| crystal | symmetry | theory | remark | ΔE_f [eV atom⁻¹] | experiment |
|---|---|---|---|---|---|
| Ga8CuCoRh6 | I4/mmm | r2SCAN | doubtful: it includes the strain energy of another functional's geometry | -0.56 | - |
| Zn2CaBa | R3m | LDA | doubtful: it includes the strain energy of another functional's geometry | -0.14 | - |
| Co2CdAsP | I4mm | RPA@r2SCAN | doubtful: it includes the strain energy of another functional's geometry | -0.12 | - |
| Hf2GaN | R3m | PBEsol | - | -1.25 | - |
| Mn4MgS4Te | I-4m2 | PBEsol | - | -0.47 | - |
| Sc4SeTe2 | R-3m | PBEsol | - | -1.08 | - |
| MoV3Ti2 | R-3m | RPA@r2SCAN | - | 0.02 | - |
| Si2S3 | P-31m | r2SCAN+rVV10 | - | -0.43 | - |
| PbRuBa2S6 | P4/mmm | MACE-MPA-0 (machine-learned potential) | - | -0.71 | - |
| SiSe2 (silicon diselenide) | P-3m1 | SevenNet-0 (machine-learned potential) | doubtful: it includes the strain energy of another functional's geometry | -0.34 | SiSe2 (Ibam): formation enthalpy -180 kJ/mol (298 K, thermochemical tables) |
| FeAgCo4 | Pmm2 | OFR2 | doubtful: it includes the strain energy of another functional's geometry | 0.19 | - |
| Al5IrTi2 | C2/m | LAK | doubtful: it includes the strain energy of another functional's geometry | -0.47 | - |
| GeO2 (germanium dioxide) | C2/m | HSE06 | - | -1.65 | GeO2 (phase not stated): formation enthalpy -580 kJ/mol (298 K) |
| Al6Pt5 | Immm | r2SCAN | - | -0.99 | - |
| BaHfAs2O8 | P-3m1 | HSE06 | doubtful: it includes the strain energy of another functional's geometry | -2.34 | - |
| PtPdHf2Ge2 | Pmc2_1 | PBEsol | - | -0.94 | - |
| SnCd2Pb2S5 | I4mm | GAM | - | -0.37 | - |
| Y2La4Ge3Se3 | P-1 | PET-OMAD-S (machine-learned potential) | - | -1.37 | - |
| SrNb2O6 (strontium metaniobate) | P-31m | HSE06 | - | -3.02 | - |
| Sn2CuNiPd4 | Pmmm | SevenNet-0 (machine-learned potential) | - | -0.38 | - |
| CaMnO2 | P4/mmm | SCAN | not the ground state; doubtful: it includes the strain energy of another functional's geometry | -2.57 | - |
| TiWCSi | R3m | r2SCAN | - | -0.35 | - |
| SnMo2S5Te | P3m1 | rev-vdW-DF2 | - | -0.55 | - |
| AlInN2 | Pmc2_1 | LDA | doubtful: it includes the strain energy of another functional's geometry | -0.93 | - |
| Au3AgNi2Cr2 | Fmmm | HSE06 | doubtful | -0.07 | - |
| HgMoF6 | R-3m | HSE06 | doubtful: it includes the strain energy of another functional's geometry | -2.15 | - |
| Al2AuAgS4 | P222_1 | LDA | doubtful: it includes the strain energy of another functional's geometry | -0.82 | - |
| Na2TiF6 (sodium hexafluorotitanate) | P-31m | RPA@r2SCAN | doubtful: it includes the strain energy of another functional's geometry | -3.32 | - |
| Co4ReY | F-43m | MACE-MPA-0 (machine-learned potential) | - | 0.11 | - |
| SrGeSb2O8 | C2/m | LAK | - | -1.88 | - |
| Hf2VS2Se4 | P-3m1 | r2SCAN+rVV10 | - | -1.39 | - |
| HgZn4O5 | C2/m | AM05 | - | -1.17 | - |